DFT results

crystal  space group  system  theory  remark  result  experiment
AlAg  Pm-3m  -  PET-OMAD-S (machine-learned potential)  -  energy relative to the P4/mmm structure 37.06 meV/atom  -
rhombohedral YInTeSe  R3m  -  PBEsol  -  density 5.792 g/cm³; mean distance to the nearest neighbour 3.003 Å; lattice constant a 4.183 Å; lattice constant c 23.29 Å; mean distance from the In site to its 3 nearest neighbours 3.258 Å  -
cubic CaF₂  -  -  GW (G0W0@PBE)  -  theoretical smallest direct gap 10.84 eV  smallest direct gap = 11.7 eV (fluorite, single crystal, Γ15-Γ1 interband transition, above exciton peak, reflection spectra)
PbGeS₂Se₂  -  free-standing 2D crystal, +1.6% biaxial strain in its plane  PBE  -  density of states within about 0.2 eV of the Fermi level 0.270 states/eV per atom; energy relative to the unstrained cell 4.615 meV/atom; mean in-plane stress, positive in tension 1.179 N/m  -
ScAsSe₂Te  -  free-standing 2D crystal  RPBE  doubtful  electron affinity 3.9 eV  -
trigonal In₄Ga₃AlN₈  P3m1  -0.5% biaxial strain in the (11-20) plane  MACE-MPA-0 (machine-learned potential)  -  energy relative to the unstrained cell 0.525 meV/atom; mean in-plane stress, positive in tension -1.229 GPa  -
trigonal MgCu₃O₄  P3m1  -  PET-OMat-S (machine-learned potential)  -  elastic constant C44 20.84 GPa  -
monoclinic Cs₂AlGaS₄  C2  +2.4% biaxial strain in the (001) plane, other dimensions held  GW (G0W0@PBEsol)  -  theoretical band gap 4.9 eV  -
orthorhombic Ta₃N₅  Imm2  +3% biaxial strain in the (001) plane  PBEsol  -  hole mass (harmonic mean over directions) 1.160 m_e; energy relative to the unstrained cell 32.35 meV/atom; mean in-plane stress, positive in tension 14.33 GPa  -
orthorhombic Cd₄SSe₂Te  Pmm2  +2% uniaxial strain along [010]  optB88-vdW  -  energy relative to the unstrained cell 1.419 meV/atom; uniaxial stress, positive in tension 0.748 GPa  -
BiSeI  Pnma  on the lattice of BiSI  PBE+D3(BJ)  -  theoretical smallest direct gap 1.430 eV  BiSeI (Pnma): smallest direct gap = 1.39 eV (film, room-temperature photoluminescence peak)
rhombohedral CdCl₂  R3̄m  +2% biaxial strain in the (0001) plane  revPBE+D3(BJ)  -  mean electron mass 0.37 m_e  -
tetragonal HgTl₂Te₄  I4̄  -  AM05  doubtful: it includes the strain energy of another functional's geometry  energy of formation -0.1 eV/atom  -
C14 HfAl₂  -  +3% biaxial strain in the (0001) plane  SCAN  doubtful: the average over energy may be far from the value at the Fermi level itself, and can even change the other way  density of states within about 0.4 eV of the Fermi level 0.377 states/eV per atom  -
monoclinic VTi₂NiSi₄  Pm  on the lattice of ZrTi2NiSi4  PBEsol  -  theoretical band gap 0.0 eV  -
hexagonal InN  -  -  PBEsol  -  lowest optical phonon at the zone centre (negative if imaginary) 83.47 cm⁻¹  -
CaTi3O6  P4/mmm  -  MACE-MPA-0 (machine-learned potential)  -  volume 12 Å³/atom  -
orthorhombic HfGeSi₂O₈  Pmmm  -  HSE06@PBE  -  theoretical smallest direct gap 3.657 eV  -
PdAuAgBi  R-3m  at 5 GPa  r2SCAN  -  density of states within about 0.2 eV of the Fermi level 0.291 states/eV per atom  -
PdPtSbSn  P3m1  -  PBE  -  volume 21 Å³/atom  -
rhombohedral Co₃NiCu  R3m  -  PBE  -  density of states within about 0.2 eV of the Fermi level 0.898 states/eV per atom; spin polarisation near the Fermi level -64.84 %; largest spin moment on one atom 1.619 μB  -
rhombohedral SiC  R3̄m  -  LDA  -  bulk modulus 205 GPa  SiC (β (3C), F-43m): bulk modulus = 225 GPa (298 K, from elastic constants)
trigonal MnNi₂Co  P3m1  -  PBEsol  -  mean Fermi velocity 2.413 10⁵ m/s; spin polarisation near the Fermi level -12.81 %; largest spin moment on one atom 1.059 μB  -
orthorhombic HfSiO₄  Ima2  +1% uniaxial strain along [100]  PBE  -  energy relative to the unstrained cell 0.536 meV/atom; uniaxial stress, positive in tension 0.744 GPa  -